According to WC, a (11-20)-oriented slab of ZrB2 (~9 Å thick, outermost Zr replaced by Hf) has a calculated energy gap of 0.00 eV.
At the LDA level, wurtzite CdO (10-10) (15.5 Å slab) (remark: doubtful: the gap is so narrow that the bands may be crossed or inverted) shows a calculated energy gap of 0.12 eV. In experiments on bulk CdO (Fm-3m), the band gap is 0.8 eV.
According to PBE, the (100) surface of YGaAlN3 (space group P21) (10.2 Å film) has a calculated energy gap of 1.87 eV.
According to HSE06@PBE, Bi2Se3 (100) (space group Pnma) (11.7 Å slab) has a calculated energy gap of 1.49 eV. Experiment gives bulk Bi2Se3 (tetradymite, R-3m) a band gap of 0.27 eV (298 K).
According to HSE06, InGaAlAs3 (space group P3m1) has a calculated energy gap of 0.74 eV.
According to PBEsol, Li2La2Si3 (space group Cmcm) has a calculated energy gap of 0.00 eV.
According to PBE, beta-AlGaO3 has a calculated energy gap of 3.15 eV. In the lab, AlGaO3 (alloy, R-3c) shows a band gap of 6.45 eV (film, XPS energy-loss onset).
At the HSE06@PBE level, ordered InTe0.5Se0.5 (space group Cm) shows a calculated energy gap of 0.86 eV.
According to GW (G₀W₀@PBE), InGa4As5 (space group I-4) has a calculated energy gap of 0.99 eV. Experiment gives Ga0.8In0.2As (alloy, F-43m) a band gap of 1.13 eV (film, 300 K, direct; epitaxial single crystal on (100) GaAs, n = 1e17-1e18 cm-3, electroreflectance).
At the HSE06@PBE level, Mg2ZnO3 (space group P-3m1) shows a calculated energy gap of 5.27 eV.
At the PBE+D3(BJ) level, a 2D slab of ordered W0.5Mo0.5Se2 (space group Pmma) (1-layer-thick film) shows a calculated energy gap of 1.52 eV. Experiment gives W0.5Mo0.5Se2 (monolayer, P63/mmc) an optical gap of 1.65 eV (monolayer, 12 K, photoluminescence).
According to AM05, CrReO4 (space group P-43m) has a calculated energy gap of 0.00 eV.